Simulation summary

Q: What does LDA give for BAs (P63/mmc)?
A: The formation enthalpy is 0.44 eV atom⁻¹.

Task: estimate the PET-OMAD-S (machine-learned potential) result for Hf2WTi2C5 (R3m).
Answer: formation enthalpy -0.77 eV atom⁻¹

Q: What does r2SCAN+D3(BJ) give for In2SeS (R3m)?
A: The formation enthalpy is -0.71 eV atom⁻¹.

Q: What does GGA-PBEsol give for SnGeSi2O8 (P-1)?
A: The formation enthalpy is -2.23 eV atom⁻¹.

Q: What does GGA-PBE give for VPd3Ni2Si2Ge (Pm) (remark: doubtful: it includes the strain energy of another functional's geometry)?
A: The formation enthalpy is -0.41 eV atom⁻¹.

Task: estimate the GGA-PBE result for orthorhombic perovskite SrZrO3 (Pnma) (remark: doubtful: it includes the strain energy of another functional's geometry).
Answer: formation enthalpy -3.41 eV atom⁻¹
Measurements on it find a formation enthalpy of -1768 kJ/mol (orthorhombic perovskite, powder, 298.15 K, emf third-law analysis combined with binary oxide data).

Task: estimate the PBE+D3(BJ) result for TaW2MoSe8 (P3m1).
Answer: formation enthalpy -0.64 eV atom⁻¹

Q: What does r²SCAN give for cubic Cs3AlF6 (Fm-3m)?
A: The formation enthalpy is -3.41 eV atom⁻¹.

Q: What does MACE-MPA-0 (machine-learned potential) give for InGaPSb (P3m1)?
A: The formation enthalpy is -0.22 eV atom⁻¹.

Task: estimate the GGA-PBE result for AuCuSnBi (Pmm2).
Answer: formation enthalpy -0.02 eV atom⁻¹

Task: estimate the revPBE result for Hf3WAl2C2 (P3m1) (remark: doubtful: it includes the strain energy of another functional's geometry).
Answer: formation enthalpy -0.55 eV atom⁻¹

Q: What does PET-OMat-S (machine-learned potential) give for NbW2MoSi8 (Cmmm)?
A: The formation enthalpy is -0.40 eV atom⁻¹.

Q: What does rSCAN give for Ga2Al3As2SbP2 (Cm) (remark: doubtful: it includes the strain energy of another functional's geometry)?
A: The formation enthalpy is -0.51 eV atom⁻¹.

Q: What does rev-vdW-DF2 give for Ge2SSe (Pmn21)?
A: The formation enthalpy is -0.31 eV atom⁻¹.

Q: What does r²SCAN give for Cd3ZnSe4 (Amm2)?
A: The formation enthalpy is -0.76 eV atom⁻¹.

Task: estimate the MACE-MPA-0 (machine-learned potential) result for B2Nb2S7O (Cm).
Answer: formation enthalpy -0.73 eV atom⁻¹

Task: estimate the SevenNet-0 (machine-learned potential) result for MgCd3 (Pm-3m).
Answer: formation enthalpy -0.06 eV atom⁻¹
In the lab, MgCd3 (P63/mmc) shows a formation enthalpy of -20.8 kJ/mol, or -0.0538 eV/atom (298 K).

Q: What does r2SCAN+D4 give for TeO2 (P43212) (remark: doubtful: it includes the strain energy of another functional's geometry)?
A: The formation enthalpy is -1.16 eV atom⁻¹.
As measured, it has a formation enthalpy of -316.3 kJ/mol (tetragonal, 298 K).

Task: estimate the PET-MAD-S 1.6 (machine-learned potential) result for InAlPAs (R3m).
Answer: formation enthalpy -0.48 eV atom⁻¹

Task: estimate the GGA-PBEsol result for AgBiS (Pnma) (remark: doubtful: it includes the strain energy of another functional's geometry).
Answer: formation enthalpy -0.02 eV atom⁻¹

Q: What does GGA-PBEsol give for CsRbTl2Cl6 (F-43m)?
A: The formation enthalpy is -1.33 eV atom⁻¹.

Q: What does RPBE give for LaCu2Pt3 (Cmmm) (remark: doubtful: it includes the strain energy of another functional's geometry)?
A: The formation enthalpy is -0.63 eV atom⁻¹.

Q: What does MACE-MPA-0 (machine-learned potential) give for Fe3Co10Ni (P3m1)?
A: The formation enthalpy is 0.04 eV atom⁻¹.

Task: estimate the GGA-PBEsol result for ScHgGaO4 (R3m).
Answer: formation enthalpy -2.02 eV atom⁻¹